DFT results

vdW-DF2 gives trigonal Sn3PtS8 (P-3m1) an atomic volume of 24.4 Å³ per atom.
DFT-HSE06 gives tetragonal Sc3Ni2Hg (P4/mmm) a calculated band gap of 0.00 eV.
DFT-PBEsol predicts that TiGaH6 (R-3m) has a bulk modulus K of 110 GPa.
PET-OMat-S (machine-learned potential) gives tetragonal Mg4RuAg3 (P4/mmm) an atomic volume of 17.7 Å³ per atom.
DFT-r2SCAN predicts that rhombohedral Zr2IrCo (R-3m) (under +2.25% shear between [110] and [001]) has a calculated band gap of 0.00 eV.
DFT (LDA) predicts that CaNi3Si2 (P6/mmm) has a density of states within about 0.2 eV of the Fermi energy of 0.629 states/eV per atom.
DFT-r2SCAN predicts that monoclinic Ag6Ge2O7 (P21) (-2% axial strain in the [001] direction) has a strain energy of 0.501 meV atom⁻¹ and a longitudinal stress in uniaxial tension (+) or compression (−) of -0.566 GPa.
rVV10 gives orthorhombic SnH3Br (Cmc21) (remark: without LO-TO splitting) a highest phonon wavenumber at q = 0 (without LO–TO splitting) of 1910 cm⁻¹.
DFT-PBEsol predicts that Sc3Au2Cu (P-3m1) has an atomic volume of 18.2 Å³ per atom.
N12 gives half-Heusler ErNiBi (F-43m) a net magnetization of 0.89 μ_B/atom.
DFT-r2SCAN predicts that rhombohedral Y3Ru4Sb (R-3m) has a calculated band gap of 0.00 eV.
DFT-r2SCAN gives tetragonal MnSnGe (I4mm) (two-up, two-down spin sequence) (remark: doubtful) an energy difference ΔE with respect to the FM-initialised solution of 89.21 meV per Mn atom.
DFT-r2SCAN predicts that trigonal LiRhSe2 (P-3m1) (under 16 GPa pressure) has an atomic volume of 15.0 Å³ per atom.
DFT-r2SCAN gives tetragonal Ta5Mn4Ni (P4/mmm) (remark: doubtful: two programs disagree under PBEsol) a unit cell dimension c of 15.20 Å and an average distance from the Ni site to its 8 nearest neighbors of 2.652 Å.
DFT-PBEsol predicts that orthorhombic Ti3CoPd2Ge3 (Amm2) (biaxially strained by +1% in the (001) plane) has an atomic volume of 14.8 Å³ per atom.
DFT-HSE06 gives cubic YNi4Cd (F-43m) a calculated band gap of 0.00 eV.
DFT-PBEsol gives cubic Cs2RbIrO6 (Fm-3m) a ρ of 5.604 g cm⁻³, a mean nearest-neighbour (NN) spacing of 2.218 Å, an a of 9.118 Å and an average distance from the Rb site to its 6 nearest neighbors of 2.706 Å.
In the lab, unstrained C5H4N2O2 (P21/m) shows a volume of 10.17 Å³/atom (293 K, diffraction). PET-OMAD-S+D3(BJ) (machine-learned potential) gives monoclinic C5H4N2O2 (P21/m) (-2% axial strain in the [010] direction) an atomic volume of 9.2 Å³ per atom.
DFT-PBEsol predicts that hexagonal Bi2CuAgO4 (P-6m2) has a calculated lowest direct band-gap energy E_dir of 1.241 eV.
Measurements on unstrained V3Pd (A15, Pm-3n) find a band gap of 0 eV (a metal, no gap). DFT-HSE06 predicts that A15 V3Pd (+1% axial strain in the [111] direction) has a calculated band gap of 0.00 eV.
DFT-HSE06 gives orthorhombic Pb2SeS3 (Fmm2) an a of 7.632 Å, a lattice parameter b of 8.788 Å, a unit cell dimension c of 8.780 Å, a ρ of 6.650 g cm⁻³ and a mean nearest-neighbour (NN) spacing of 2.452 Å.
DFT (LDA) gives Ag2HgSiO4 (I-4) a calculated band gap of 0.00 eV.
EAM (force field) predicts that monoclinic Ta5W2 (C2/m) has a bulk modulus K of 218 GPa.
DFT-PBEsol predicts that TiTa4Re5 (P4/mmm) has an atomic volume of 15.7 Å³ per atom.